DFT results

1. Zr2S [P6_3/mmc]: LDA volume 19 A^3/atom
2. AgInSnTe2Se2 [P1]: PBEsol volume 30 A^3/atom
3. Mo3Si2 [P4/mbm]: HSE06 volume 14 A^3/atom
4. Al2NP [R3m], at a pressure of 2.5 GPa: r2SCAN volume 15 A^3/atom
5. NbTa3Rb4O12 [Im-3m]: PBEsol volume 13 A^3/atom
6. Cd2Be3STe4 [Cm]: HSE06 volume 25 A^3/atom
7. copper nitride (Cu3N) [Pm-3m], (001) biaxial strain, ε = +2.25%: HSE06 volume 14 A^3/atom; vs observed: unstrained Cu3N (Pm-3m): volume 13.87 Å³/atom (diffraction)
8. Zn3Cd3MgS7 [R3m]: r2SCAN volume 22 A^3/atom
9. CuIrBa2 [R3m], (0001) biaxial strain, ε = +1.5%: r2SCAN+SOC volume 36 A^3/atom
10. wurtzite beryllium sulfide, (11-20) biaxial strain, ε = -1.5%: PBEsol volume 14 A^3/atom
11. CaCu2P [I-4m2]: LDA volume 17 A^3/atom
12. Al2ZnV [I-4m2]: PET-OMat-S (machine-learned potential) volume 15 A^3/atom
13. Cu2Ag3 [Immm]: SevenNet-l3i5 (machine-learned potential) volume 16 A^3/atom
14. Ti3Ag2Ga [P4/mmm]: HSE06 volume 16 A^3/atom
15. Pb5HgS6 [P-3m1]: HSE06 volume 26 A^3/atom
16. Ca3BN3 [P4/mmm]: AM05 volume 14 A^3/atom; vs observed: volume 14.78 Å³/atom (diffraction)
17. Zn2PdMo [P4/mmm]: rVV10 volume 15 A^3/atom
18. AlPdTi [P6_3/mmc]: HSE12 volume 15 A^3/atom
19. Zn4CuLiLa2 [Amm2]: PET-MAD-S 1.6 (machine-learned potential) volume 19 A^3/atom
20. NaRb5H6 [P-62m]: r2SCAN volume 24 A^3/atom
21. WHf2 [C2/m]: PBEsol volume 19 A^3/atom
22. AlIn2La [P4/mmm]: optB88-vdW volume 26 A^3/atom
23. BSeF [Amm2]: r2SCAN+D3(BJ) volume 20 A^3/atom
24. Al2Ga2BAs5 [R3m], (10-10) biaxial strain, ε = +1%: GFN1-xTB (tight binding) volume 21 A^3/atom
25. Ta4RuCo [I422]: PET-OMat-S (machine-learned potential) volume 17 A^3/atom
26. Al6P3AsSb2 [P3m1], +0.5% uniaxial strain along [0001]: r2SCAN volume 24 A^3/atom
27. SnZn2CaSi [I-4m2]: r2SCAN volume 21 A^3/atom
28. SnIn2CuSr [I4mm]: PBEsol volume 24 A^3/atom
29. InPbS3 [P-31m]: r2SCAN+rVV10 volume 28 A^3/atom
30. o-hafnium oxide [Pca2_1], [001] axis strained uniaxially by -4.5%: vdW-DF3-opt2 volume 11 A^3/atom; vs observed: unstrained HfO2 (P21/c): volume 11.53 Å³/atom (diffraction)
31. V2PdN [R3m]: PET-OMAD-S (machine-learned potential) volume 11 A^3/atom
32. PbGeSi3 [R3m]: r2SCAN+rVV10 volume 24 A^3/atom